Simulation summary

Q: What does vdW-DF-C09 give for the (101) face of AuPtCa4 in P4/mmm, #123 (12.1 Å film)?
A: The theoretical bandgap energy is 0.0 eV.

Task: estimate the HSE06 result for the (100) face of CrBaS2 in P4/nmm, #129 (6.8 Å film) (remark: doubtful).
Answer: theoretical bandgap energy 0.8 eV

Task: estimate the PBEsol result for the (10-10) face of GaPd2Sr in P6_3/mmc, #194 (11.3 Å film).
Answer: theoretical bandgap energy 0.0 eV

Task: estimate the HSE06 result for a slab model of the (001) surface of WTa2 (about 10 Å thick, with V for the outermost Ta).
Answer: theoretical bandgap energy 0.0 eV

Task: estimate the r²SCAN result for Nb3PS6 in P2_1/m, #11.
Answer: theoretical bandgap energy 0.0 eV

Task: estimate the HSE06 result for Cu3Ge in P6_3/mmc, #194.
Answer: theoretical bandgap energy 0.0 eV

Task: estimate the HISS result for the (10-10) face of CrTaN in P31m, #157 (8.7 Å film).
Answer: theoretical bandgap energy 0.0 eV

Task: estimate the HSE06 result for the (100) face of RbCl2 in I4/mmm, #139 (4.5 Å film).
Answer: theoretical bandgap energy 4.0 eV

Q: What does r2SCAN-L give for Ag3CuP4Se4 in Pm, #6?
A: The theoretical bandgap energy is 0.0 eV.

Q: What does SOGGA give for the (100) face of ZnCuPt2 in I4/mmm, #139 (5.9 Å film)?
A: The theoretical bandgap energy is 0.0 eV.

Task: estimate the PBEsol result for AlGaBAs3 in Cm, #8.
Answer: theoretical bandgap energy 0.6 eV

Task: estimate the HSEsol result for In6Rh5 in Immm, #71.
Answer: theoretical bandgap energy 0.0 eV

Experimentally, ZnSrO2 (Pnma) has a band gap of 3.95 eV (nanostructure, optical absorption edge).
Task: estimate the HSE03 result for the (100) face of ZnSrO2 in Pnma, #62 (8.7 Å film) (remark: doubtful: the cells may differ in a second way, such as a distortion that only some of them made, so their differences needn't come from the stated change).
Answer: theoretical bandgap energy 2.4 eV

Q: What does HISS+SOC give for the (010) face of CdAg2SiS3Se in Cm, #8 (3.9 Å film)?
A: The theoretical bandgap energy is 3.3 eV.

Task: estimate the HSEsol result for the (110) face of AlFeCrW in F-43m, #216 (4.1 Å film).
Answer: theoretical bandgap energy 0.0 eV

Task: estimate the r²SCAN result for the (11-20) surface of TiSiC2 in P3m1 (6.5 Å film).
Answer: theoretical bandgap energy 1.0 eV

Task: estimate the HSE06 result for Au3Sb in Pmmn, #59.
Answer: theoretical bandgap energy 0.0 eV

Task: estimate the HSE06 result for the (11-20) face of Ga4InPSb4 in R3m, #160 (6.4 Å film).
Answer: theoretical bandgap energy 0.7 eV

Q: What does HSE06 give for Ga2RuFe3 in P1, #1?
A: The theoretical bandgap energy is 0.0 eV.

Task: estimate the optB86b-vdW result for the (001) face of SnFrTe3 in P-1, #2 (7.1 Å film).
Answer: theoretical bandgap energy 0.4 eV

Task: estimate the HSE12 result for NbCs2SeCl5 in I4mm, #107.
Answer: theoretical bandgap energy 3.1 eV

Q: What does GW (G0W0@r2SCAN) give for the (110) surface of Al2GeS in I-42d (3.9 Å film)?
A: The theoretical bandgap energy is 3.1 eV.

Task: estimate the HSE06 result for CuO2Br in R-3m.
Answer: theoretical bandgap energy 0.0 eV

Q: What does optB88-vdW give for Al2Ir2La in P4/nmm, #129?
A: The theoretical bandgap energy is 0.0 eV.